Formula  Space group  Case  observed  Theory  Result
Co2HfSi2  I4/mmm  -0.8% biaxial strain in the (001) plane  -  DFT (PBEsol)  strain normal to the (001) plane 0.608 %
MoLiP2O8  P21/c  -3% uniaxial strain along [100]  -  DFT (PBE)  net magnetic moment 0.08 μB/atom
GeSi3C3Sn  Cm  -  -  DFT (r2SCAN)  density of states within about 0.2 eV of the Fermi level 0.063 states/eV per atom
InLiO2  P41212  -  -  DFT (PBEsol)  elastic constant C13 53.54 GPa; elastic constant C33 107.8 GPa; elastic constant C44 23.65 GPa; Poisson's ratio (Hill average) 0.353; longitudinal speed of sound in a polycrystal 4.506 km/s; transverse speed of sound in a polycrystal 2.149 km/s
Fe3SSe2  P4/nmm  -  -  rev-vdW-DF2  density of states within about 0.4 eV of the Fermi level 0.719 states/eV per atom; spin polarisation near the Fermi level -2.59 %; largest spin moment on one atom 0.094 μB
Cu6PtRh  P-6m2  -  -  DFT (PBE)  formation energy -0.03 eV/atom
TaAgO3  R-3c  +3% uniaxial strain along [1-100]  unstrained TaAgO3 (R3c): volume = 12.10 Å³/atom (diffraction)  SevenNet-0 (machine-learned potential)  volume 12.6 Å³/atom
CoYEu2  Pnma  -  -  PBE+U  volume 30.7 Å³/atom
In4Ag3  I4/mmm  -  -  DFT-LDA  lattice constant a 3.079 Å; lattice constant c 29.35 Å; density 9.344 g/cm³; mean distance to the nearest neighbour 2.960 Å
Al3GaP2As2  Pm  +2.4% uniaxial strain along [001], other dimensions held  -  DFT-LDA  hole mass (harmonic mean over directions) 0.234 m_e
monoclinic TaBiBa2O6  -  -  -  PET-OMAD-S (machine-learned potential)  volume 15.6 Å³/atom
rocksalt PbSe  Fm-3m  -0.5% biaxial strain in the (111) plane  unstrained PbSe (Fm-3m): a = 6.14 Å (powder, X-ray diffraction); unstrained PbSe (cubic, Fm-3m): density = 8.15 g/cm³  DFT (PBEsol)  lattice constant a 6.094 Å; density 8.401 g/cm³; mean distance to the nearest neighbour 3.047 Å; shortest distance from Se to its first shell of neighbours 3.047 Å; longest distance from Se to its first shell of neighbours 3.047 Å; strain normal to the (111) plane 0.546 %